| crystal | symmetry | system | theory | remark | maximum zone-center phonon frequency (no LO-TO splitting) [cm⁻¹] | lab value |
|---|---|---|---|---|---|---|
| HgCd4SSe4 | No. 160 | - | Stillinger-Weber (force field) | without LO-TO splitting | 358 | - |
| WRu3 | No. 194 | lattice parameters set to TaRu3 values | HSE | without LO-TO splitting | 229 | - |
| PdCuAl2 | No. 123 | - | HSE | without LO-TO splitting | 303 | - |
| Sc3Te2Se | P-3m1 | - | optB88-vdW | without LO-TO splitting | 232 | - |
| Zn4S2SeTe | R3m | - | GGA-PBEsol | without LO-TO splitting | 258 | - |
| zincblende BeTe | - | -0.75% strain applied along the [110] axis | HSE | without LO-TO splitting | 480 | BeTe (F-43m): highest zone-centre phonon 461 cm⁻¹ (film, Raman scattering) |
| InAsS | No. 11 | uniaxial ε_[100] = +2.4%, ε⊥ = 0 | BEEF-vdW | without LO-TO splitting | 275 | - |
| Cd2ZnSe3 | No. 156 | - | r²SCAN | without LO-TO splitting | 219 | - |
| B3GaSb4 | P3m1 | - | r²SCAN | without LO-TO splitting | 587 | - |
| LuCuGe | No. 186 | - | GGA-PBEsol | without LO-TO splitting | 231 | - |
| ZrSnO4 | Cmmm | - | GGA-PBEsol | without LO-TO splitting | 744 | - |
| Sr3Bi2S4Te2 | R-3m | - | r2SCAN+D3(BJ) | without LO-TO splitting | 274 | - |
| Bi2Sn2O7 | C2/m | at 12 GPa | GGA-PBEsol | without LO-TO splitting | 677 | - |
| Cu2VTeS3 | Cm | -0.75% biaxial strain in the (001) plane | r2SCAN+D3(BJ) | without LO-TO splitting | 477 | - |
| SrNiAuCd | R3m | +3% biaxial strain in the (11-20) plane | SevenNet-l3i5 (machine-learned potential) | without LO-TO splitting | 176 | - |
| Ca2ZnGa | Fm-3m | - | HSE | without LO-TO splitting | 193 | - |
| CdIn2GeAs4 | No. 121 | - | PET-OMAD-S (machine-learned potential) | without LO-TO splitting | 248 | - |
| CuAlTe2 | R3m | +3% uniaxial strain along [1-100] | PET-OMAD-S (machine-learned potential) | without LO-TO splitting | 362 | - |
| V4As2CN | No. 164 | - | GGA-PBEsol | without LO-TO splitting | 671 | - |
| Au5AgGa | P4/mmm | - | PET-OMAD-S (machine-learned potential) | without LO-TO splitting | 202 | - |
| In3Al2AsSb4 | No. 160 | +2% (10-10) biaxial strain | r²SCAN | without LO-TO splitting | 338 | - |
| TaNbW3 | No. 107 | - | SevenNet-l3i5 (machine-learned potential) | without LO-TO splitting | 189 | - |
| Ba3Sr3P3ICl2 | No. 8 | -3.6% (001) biaxial strain | GGA-PBEsol | without LO-TO splitting | 262 | - |
| ilmenite-type ZnSiO3 | R-3 | at 10 GPa | GGA-PBEsol | without LO-TO splitting | 807 | - |